DFT results

GdB2C (I41/amd)
functional: r2SCAN meta-GGA
largest site-resolved magnetic moment: 6.90 μ_B
Js: 0.00 T
absolute value of the spin polarization at EF: 0.0 %
magnetic energy difference ΔE = E_other − EFM (lowest-energy other order): -30 meV per magnetic atom

YH (yttrium monohydride) (P4/mmm)
functional: DFT (PBE)
largest site-resolved magnetic moment: 0.27 μ_B
Js: 0.06 T
absolute value of the spin polarization at EF: 12 %
magnetic energy difference ΔE = E_other − EFM (lowest-energy other order): 1.2 meV per magnetic atom

LaFe3Ge (P4/nmm)
functional: r2SCAN meta-GGA
largest site-resolved magnetic moment: 2.83 μ_B
Js: 0.00 T
absolute value of the spin polarization at EF: 0.0 %
magnetic energy difference ΔE = E_other − EFM (lowest-energy other order): -5 meV per magnetic atom

K2NiPdF6 (Fm-3m)
functional: DFT (PBE)
largest site-resolved magnetic moment: 1.39 μ_B
Js: 0.00 T

Ba2CoO4 (C2/m)
functional: r2SCAN meta-GGA
largest site-resolved magnetic moment: 2.92 μ_B
Js: 0.00 T
magnetic energy difference ΔE = E_other − EFM (lowest-energy other order): -23 meV per magnetic atom
experiment: Ba2CoO4 (monoclinic, P21/c): ordered moment 2.69 μB (single crystal, for Co, 5 K, single-crystal neutron diffraction)

MnF4 (manganese tetrafluoride) (I41md)
functional: r2SCAN meta-GGA
largest site-resolved magnetic moment: 2.31 μ_B
Js: 0.62 T
magnetic energy difference ΔE = E_other − EFM (lowest-energy other order): 1 meV per magnetic atom

Mn2Fe4Co3Sn (R3m)
functional: DFT (PBE)
largest site-resolved magnetic moment: 2.95 μ_B
Js: 1.80 T
absolute value of the spin polarization at EF: 25 %
magnetic energy difference ΔE = E_other − EFM (lowest-energy other order): 72 meV per magnetic atom

LiCuVO4 (Imma)
functional: r2SCAN meta-GGA
largest site-resolved magnetic moment: 0.67 μ_B
Js: 0.00 T
magnetic energy difference ΔE = E_other − EFM (lowest-energy other order): -3 meV per magnetic atom
experiment: ordered moment 0.31 μB (for Cu, by neutron diffraction, on a single crystal), saturation moment per atom 0.1643 μB (single crystal, in a saturating field, along c, 1.3 K, pulsed-field magnetisation)

AgPdMoCl6 (C2/m)
functional: r²SCAN+U+rVV10
largest site-resolved magnetic moment: 2.15 μ_B
Js: 0.00 T
magnetic energy difference ΔE = E_other − EFM (lowest-energy other order): -70 meV per magnetic atom

EuOF (P4/nmm)
functional: r2SCAN meta-GGA
largest site-resolved magnetic moment: 5.96 μ_B
Js: 1.64 T
magnetic energy difference ΔE = E_other − EFM (lowest-energy other order): 0.0 meV per magnetic atom

CaLa2MgAl2 (Amm2)
functional: r2SCAN meta-GGA
largest site-resolved magnetic moment: 0.10 μ_B
Js: 0.03 T
absolute value of the spin polarization at EF: 8 %
magnetic energy difference ΔE = E_other − EFM (lowest-energy other order): 13 meV per magnetic atom

La2Ni2I (C2/m)
functional: r2SCAN meta-GGA
largest site-resolved magnetic moment: 0.09 μ_B
Js: 0.02 T
absolute value of the spin polarization at EF: 4 %
magnetic energy difference ΔE = E_other − EFM (lowest-energy other order): 1 meV per magnetic atom

EuZnBi2 (I4/mmm)
functional: r²SCAN+rVV10
largest site-resolved magnetic moment: 6.89 μ_B
Js: 0.00 T
absolute value of the spin polarization at EF: 0.0 %
magnetic energy difference ΔE = E_other − EFM (lowest-energy other order): -15 meV per magnetic atom

TiMnBe (Cmcm)
functional: r²SCAN+rVV10
largest site-resolved magnetic moment: 2.64 μ_B
Js: 0.00 T
absolute value of the spin polarization at EF: 0.0 %
magnetic energy difference ΔE = E_other − EFM (lowest-energy other order): -18 meV per magnetic atom

cubic double perovskite Sr2MnWO6 (Fm-3m)
functional: r²SCAN+U
largest site-resolved magnetic moment: 4.15 μ_B
Js: 0.00 T
magnetic energy difference ΔE = E_other − EFM (lowest-energy other order): -13 meV per magnetic atom
experiment: Sr2MnWO6 (P21/c): ordered moment 4.54 μB (for Mn, 2.4 K, neutron powder diffraction)

Sr2CuUO6 (P4/mmm)
functional: r²SCAN+U
largest site-resolved magnetic moment: 0.52 μ_B
Js: 0.00 T
magnetic energy difference ΔE = E_other − EFM (lowest-energy other order): -96 meV per magnetic atom

NaCoMnO4 (Imma)
functional: DFT (PBE)
largest site-resolved magnetic moment: 2.46 μ_B
Js: 0.00 T
magnetic energy difference ΔE = E_other − EFM (lowest-energy other order): -7 meV per magnetic atom

MnFeIn4O8 (F-43m)
functional: r²SCAN+U
remark: the magnetic order is undecided
largest site-resolved magnetic moment: 4.14 μ_B
Js: 0.06 T
magnetic energy difference ΔE = E_other − EFM (lowest-energy other order): -8 meV per magnetic atom

NaPdO2 (C2/m)
functional: r2SCAN meta-GGA
largest site-resolved magnetic moment: 0.52 μ_B
Js: 0.00 T
magnetic energy difference ΔE = E_other − EFM (lowest-energy other order): -3 meV per magnetic atom

Mn6Be7 (R-3m)
functional: r2SCAN meta-GGA
largest site-resolved magnetic moment: 3.28 μ_B
Js: 0.00 T
absolute value of the spin polarization at EF: 0.0 %
magnetic energy difference ΔE = E_other − EFM (lowest-energy other order): -210 meV per magnetic atom

Mn6Au2Sn (I4/mmm)
functional: r2SCAN meta-GGA
largest site-resolved magnetic moment: 4.04 μ_B
Js: 0.00 T
absolute value of the spin polarization at EF: 0.0 %
magnetic energy difference ΔE = E_other − EFM (lowest-energy other order): -269.6 meV per magnetic atom

Cs2CrS3 (C2/m)
functional: r2SCAN meta-GGA
largest site-resolved magnetic moment: 1.61 μ_B
Js: 0.00 T
magnetic energy difference ΔE = E_other − EFM (lowest-energy other order): -57 meV per magnetic atom

Pb2MnSiO6 (C2/c)
functional: r²SCAN+U
largest site-resolved magnetic moment: 2.60 μ_B
Js: 0.00 T
magnetic energy difference ΔE = E_other − EFM (lowest-energy other order): -1 meV per magnetic atom

YFe3CoB (P6/mmm)
functional: r2SCAN meta-GGA
largest site-resolved magnetic moment: 2.51 μ_B
Js: 0.00 T
absolute value of the spin polarization at EF: 0.0 %
magnetic energy difference ΔE = E_other − EFM (lowest-energy other order): -10 meV per magnetic atom
experiment: ordered moment 1.3 μB (for Fe, 300 K, 6i site, neutron diffraction), saturation moment per atom 1.02 μB

CoTcO3 (R-3)
functional: r²SCAN+U
largest site-resolved magnetic moment: 2.50 μ_B
Js: 0.00 T
magnetic energy difference ΔE = E_other − EFM (lowest-energy other order): -150 meV per magnetic atom

Sr2FeO3Br (I4mm)
functional: r²SCAN+U+rVV10
largest site-resolved magnetic moment: 3.69 μ_B
Js: 0.00 T
magnetic energy difference ΔE = E_other − EFM (lowest-energy other order): -187 meV per magnetic atom

GdNb2B6 (P63/mmc)
functional: r2SCAN meta-GGA
largest site-resolved magnetic moment: 6.90 μ_B
Js: 0.90 T
absolute value of the spin polarization at EF: 4 %
magnetic energy difference ΔE = E_other − EFM (lowest-energy other order): 0.0 meV per magnetic atom

Mn3Sb2O6 (P1)
functional: r²SCAN+U
largest site-resolved magnetic moment: 4.14 μ_B
Js: 0.31 T
magnetic energy difference ΔE = E_other − EFM (lowest-energy other order): -22 meV per magnetic atom

MnSiO3 (R-3)
functional: r²SCAN+U
largest site-resolved magnetic moment: 4.12 μ_B
Js: 0.00 T
magnetic energy difference ΔE = E_other − EFM (lowest-energy other order): -70 meV per magnetic atom

LiFe2NbO6 (Fdd2)
functional: r²SCAN+U
largest site-resolved magnetic moment: 3.91 μ_B
magnetic energy difference ΔE = E_other − EFM (lowest-energy other order): -10.4 meV per magnetic atom

VBr4 (Cmmm)
functional: r²SCAN+rVV10
largest site-resolved magnetic moment: 1.12 μ_B
Js: 0.08 T
magnetic energy difference ΔE = E_other − EFM (lowest-energy other order): 2 meV per magnetic atom

KAcTc2O6 (P4/mmm)
functional: r²SCAN+rVV10
largest site-resolved magnetic moment: 1.35 μ_B
Js: 0.00 T
magnetic energy difference ΔE = E_other − EFM (lowest-energy other order): -418 meV per magnetic atom